First-principles data

Calculations on tetragonal Pd₈Ca₂As (P4/mmm) (compare: mixture) with DFT (PBE) yield an equilibrium volume V0 (GGA-PBE) of 17.39 Å³ per atom and a PBE formation energy of -0.524 eV atom⁻¹.
Calculations on 70 nm grain size Cu–0.15% In with Σ5(310) CSL boundaries with our DFT code (PBE) with saddles yield a self-diffusion activation energy in the solute-covered boundary of 1.07 eV, a solute concentration in the grain interior of 0.000 at%, a segregation energy ΔE_seg of -0.846 eV and a log10 lifetime (h) of 3.56.
With DFT (PBEsol), we obtain for SiGe on SiGe at +2.2% strain, with Ga–Sb pairs an absolute barrier strain of 2.20 %.
With ΔSCF with r2SCAN (spin-purified singlet), we obtain for the C_B(0,0) C_B(1,1) C_N(-1,-1) C_N(0,0) C_N(1,1) O_N(-1,0) complex in hBN under (+0.8, +0.8)% strain a ZPL of 2.636 eV.
With our DFT code (PBEsol), we obtain for Si: the Si(001) surface with 1 C, 2 Ge and 1 H added, structure 0e6726 a ΔE vs. initial structure of -1.79 eV.
With r2SCAN meta-GGA, we obtain for cubic Pd₃Sb (Fm3̄m) an E_form of -0.37 eV atom⁻¹.
Calculations on orthorhombic germanium monosulfide(100) surface (Pnma) with r2SCAN+rVV10 yield a semilocal IP of 5.04 eV and a semi-local DFT electron affinity (EA) of 3.68 eV. In the lab, GeS (Pnma) shows an electron affinity of 4.11 eV (photoemission ionisation energy minus band gap). In the lab, GeS (orthorhombic (GeS-type, Pnma)) shows an ionisation energy of 5.7 eV (photoemission).
With rev-vdW-DF2, we obtain for orthorhombic ScSeBr (Pmmn) a ρ_calc of 4.24 g/cm^3 and a decomposition energy (negative if stable) of 4 meV/atom.
With r2SCAN meta-GGA, we obtain for tetragonal Sn₂PaO₄Cl (P4/mmm) a static relative permittivity εr screening a point charge of 54.2.
With r2SCAN+rVV10, we obtain for monoclinic TaNaTe₂ (P2₁/m) a ρ_calc of 7.65 g/cm^3, a decomposition energy (negative if stable) of 45 meV/atom, a cohesive energy Ec of 4.25 eV atom⁻¹ and an electronic DOS g(EF) of 0.22 per eV per atom.
With VASP (PBEsol), we obtain for HfMo (B₂) for Mo richness = 0.7 a {100} facet fraction of 99.0 %, a mean work function of 3.51 eV and an averaged surface stress of 0.662 N/m.
With DFT (PBE), we obtain for cubic CuPd₂Sb (Fm3̄m) a net spin moment of 0.00 μB/atom.
Calculations on the +1.5% strained Si surface made up of bridged H-Si-O-Si-H dimers with DFT (PBE) yield a strain plus steric repulsion energy of 0.14 eV per dimer and an IE of 4.87 eV.
With r2SCAN meta-GGA, we obtain for monoclinic Zn₂Bi₂PbGe₄O₁₄ (C2) a ρ_calc of 6.74 g/cm^3 and a cohesive energy Ec of 4.48 eV atom⁻¹.
With r2SCAN meta-GGA, we obtain for ScIn2 (I41/amd) an atomic volume of 22.6 Å³ per atom.
With r2SCAN meta-GGA, we obtain for Cu2ThN2 (P-3m1) an E_form of -0.54 eV atom⁻¹.
Calculations on cubic CuLi (Pm3̄m) with r2SCAN+rVV10 yield an atomic volume of 12.2 Å³ per atom.
Calculations on orthorhombic GaCo₂Y₂ (Immm) with r2SCAN meta-GGA yield a calculated E_gap of 0.00 eV.
Calculations on ZnTe with 10^16.7 copper dopant atoms per cubic centimetre, synthesized at 900 °C with the anion share set to 0.75 with HSE (33% exact exchange) with PBEsol spin-orbit shift yield an acceptor ionization energy of 0.0978 eV.
With r2SCAN meta-GGA, we obtain for tetragonal lanthanum copper oxysulfide (LaCuOS) (P4/nmm) an E_form of -2.25 eV atom⁻¹.
With r2SCAN+rVV10, we obtain for the (041) surface of CsBaInTe3 (Cmcm) (remark: may be polar) a γ_surf of 0.33 J/m2.
With r2SCAN meta-GGA, we obtain for the (110) surface of HfOS (P213) a γ_surf of 1.01 J/m2.
With DFT (PBEsol), we obtain for 20 µm of 2H-BP, doped to 3e15 cm⁻³ a mixing enthalpy ΔH_mix relative to the binaries of 7.2 meV/atom.
With r2SCAN+rVV10, we obtain for the (111) facet of vacancy-ordered double perovskite cesium hexabromopalladate(IV) (Fm3̄m) (against: TiO2) a semilocal IP of 6.27 eV and a semi-local DFT electron affinity (EA) of 5.54 eV.